Computed values

δ-Ni<sub>2</sub>Al<sub>3</sub> by GGA-PBE => D(E) averaged from about 0.4 eV below to about 0.4 eV above E<sub>F</sub> 0.292 states/eV per atom
(001) In<sub>2</sub>MoO<sub>6</sub> surface (P4<sub>2</sub>/mnm), slab thickness = 19.3 Å by GGA-PBEsol => E<sub>vac</sub> − E<sub>CBM</sub> 3.66 eV
Hf<sub>2</sub>Te<sub>3</sub>Se, two-dimensional (2D) nanosheet by GGA-PBE (remark: doubtful: the cell and its end members may not have kept one structure) => enthalpy of mixing from the two-dimensional end members HfSe<sub>2</sub> and HfTe<sub>2</sub> of the same structure type 2.429 meV atom⁻¹
Bi2O2Se (I4/mmm), (101) surface, 11.1 Å film by PBE0@PBE => calculated energy band gap 2.77 eV
Ga<sub>2</sub>Al<sub>3</sub>As<sub>3</sub>Sb<sub>2</sub> (Cm), Ge<sub>Al</sub> center (site 2 of 3), on 1 of 9 sublattice sites by PET-MAD-S 1.6 (machine-learned potential) => energy of substitution 1.58 eV
InGa<sub>3</sub>Se<sub>4</sub> (P3m1), neutral V<sub>Se</sub> center (site 2 of 4), 32 atoms per supercell by HSE06@PBE => calculated energy separation between the highest filled and lowest empty states 0.616 eV
MgZnO<sub>2</sub> (R-3m), neutral Mg<sub>Zn</sub> center, 28-atom supercell under -1.5% (0001) biaxial strain ({111} of the parent cubic lattice) by GGA-PBEsol => average displacement of first-nearest-neighbor atoms away from the defect site -0.021 Å, largest host-atom relaxation distance 0.022 Å
B20 RhSi by GGA-PBE => lattice constant a 4.717 Å [observed: a = 4.675 Å]
(100) Zn<sub>5</sub>S<sub>3</sub>Te<sub>2</sub> surface (C2), slab thickness = 17.8 Å by HSE06@PBE => E<sub>vac</sub> − E<sub>VBM</sub> 5.99 eV
(010) CuGaSSe surface (Cc), slab thickness = 15.4 Å by GGA-PBE (remark: doubtful: it includes the strain energy of another functional's geometry) => surface energy per unit area 0.34 J m⁻²
wurtzite ZnSe (P6<sub>3</sub>mc), neutral Li<sub>i</sub> center, 36-atom cell, Se-rich growth conditions by GGA-PBE (remark: doubtful) => E<sub>form</sub> 0.47 eV
(11-20) In<sub>2</sub>GaPAs<sub>2</sub> surface (P3m1), slab thickness = 6.2 Å by HSE => calculated minimum direct band gap 1.329 eV
(11-20) GaAl<sub>2</sub>PAs<sub>2</sub> surface (P3m1), slab thickness = 5.9 Å by r²SCAN => E<sub>vac</sub> − E<sub>CBM</sub> 5.02 eV
(100) ZrCuSiAs surface (P4/nmm), slab thickness = 9.1 Å by r²SCAN => D(E) averaged from about 0.2 eV below to about 0.2 eV above E<sub>F</sub> 0.370 states/eV per atom
NbWS<sub>4</sub> (P-6m2), Cl<sub>S</sub> center (next to 3 Nb), on 1 of 16 sublattice sites by DFT-LDA => D(E) averaged from about 0.4 eV below to about 0.4 eV above E<sub>F</sub> 0.277 states/eV per atom
(11-20) PbSb2O6-type CaSb<sub>2</sub>O<sub>6</sub> surface (P-31m), slab thickness = 5.3 Å by PBE+D4 => E<sub>vac</sub> − E<sub>VBM</sub> 7.20 eV
(11-20) wurtzite MgSe surface (P6<sub>3</sub>mc), slab thickness = 8.4 Å by revTPSS => calculated energy band gap 3.21 eV [observed: bulk MgSe (zinc blende, F-43m): band gap = 4.05 eV (300 K)]
ReMo3S5TeSe2 (Pm) by r²SCAN => D(E) averaged from about 0.4 eV below to about 0.4 eV above E<sub>F</sub> 0.257 states/eV per atom
Fe<sub>3</sub>Pt<sub>2</sub>Ni<sub>3</sub> (P-4m2) by MACE-MPA-0 (machine-learned potential) => C44 124.7 GPa
InGaNSb (P3m1) by PET-OMat-S (machine-learned potential) => volume per atom 22.4 Å³ per atom
(100) MoRuN<sub>2</sub> surface (Pnnm), slab thickness = 7.4 Å by GGA-PBE => average distance from each atom to its closest neighbor 2.005 Å, distance between the top and bottom atomic planes of the slab 6.391 Å, min. internuclear distance 1.957 Å
SnSi3CGe3 (Pmm2), Bi substituting for Sn, 1 in 4 by r²SCAN => lattice constant a 3.822 Å, b-axis length 7.706 Å, lattice constant c 5.312 Å, average bond length at the dopant site (4 nearest neighbors) 2.654 Å, atomic volume change ΔΩ/Ω<sub>0</sub> 1.045 %
LiAg (I41/amd), (001) surface, 9.1 Å film by GGA-PBE (remark: doubtful) => D(E) averaged from about 0.2 eV below to about 0.2 eV above E<sub>F</sub> 0.267 states/eV per atom
(001) MoCrSi<sub>2</sub> surface (P2<sub>1</sub>), slab thickness = 9.4 Å by r2SCAN+rVV10 => D(E) averaged from about 0.2 eV below to about 0.2 eV above E<sub>F</sub> 0.665 states/eV per atom
(010) SnSi<sub>5</sub> surface (Imm2), H-capped slab of thickness 5.9 Å by HSE06@PBE => calculated energy band gap 1.80 eV
(0001) alpha-quartz SiO<sub>2</sub> surface (P3<sub>2</sub>21), slab thickness = 12.7 Å by r2SCAN+D3(BJ) (remark: doubtful: it includes the strain energy of another functional's geometry) => surface energy per unit area 2.69 J m⁻² [observed: SiO2 (quartz, P3121): mean surface energy = 0.78 J/m² (powder)]
(110) CdTe surface, slab thickness = 9.1 Å by vdW-DF (remark: doubtful: it includes the strain energy of another functional's geometry) => surface energy per unit area 0.27 J m⁻²
(010) CoPtAl<sub>2</sub> surface (Pmc2<sub>1</sub>), slab thickness = 15.5 Å by SevenNet-0 (machine-learned potential) => surface energy per unit area 1.34 J m⁻²
MgZnSSe (P3m1) by MACE-MPA-0 (machine-learned potential) => enthalpy of formation -1.00 eV per atom
ZrTi (C2/m) by WC => D(E) averaged from about 0.4 eV below to about 0.4 eV above E<sub>F</sub> 1.357 states/eV per atom
(10-11) BaCd<sub>2</sub>Sb<sub>2</sub> surface (P-3m1), slab thickness = 11.2 Å by PET-MAD-S 1.6 (machine-learned potential) => surface energy per unit area 0.35 J m⁻²
TiZnGa<sub>2</sub> (P4/mmm), Ag<sub>Zn</sub> center, on 1 of 8 sublattice sites by GGA-PBE => D(E) averaged from about 0.4 eV below to about 0.4 eV above E<sub>F</sub> 0.339 states/eV per atom